Calculated properties

## hcp hafnium
LDA (VWN) results
basal-plane resistivity scaling figure of merit (ρ0λ): 15.10 10⁻¹⁶ Ω m²
ρλ along the c-axis: 11.44 10⁻¹⁶ Ω m²

## 2H-tin disulfide, under +1.5% shear between [11-20] and [0001]
PBE+D3(BJ) results
strain energy: 0.178 meV/atom
shear component of the stress tensor: 0.165 GPa

## ordered Cd0.75Hg0.25Se (P-43m, #215)
Stillinger-Weber (force field) results
cell volume per atom: 28 Å3/atom

## wurtzite zinc telluride (P63mc, #186)
GGA-PBE results
remark: without LO-TO splitting
maximum zone-center phonon frequency (no LO-TO splitting): 171 cm^-1
measured: ZnTe (zinc blende, F-43m): highest zone-centre phonon = 177 cm⁻¹ (single crystal, 300 K, off-resonance Raman)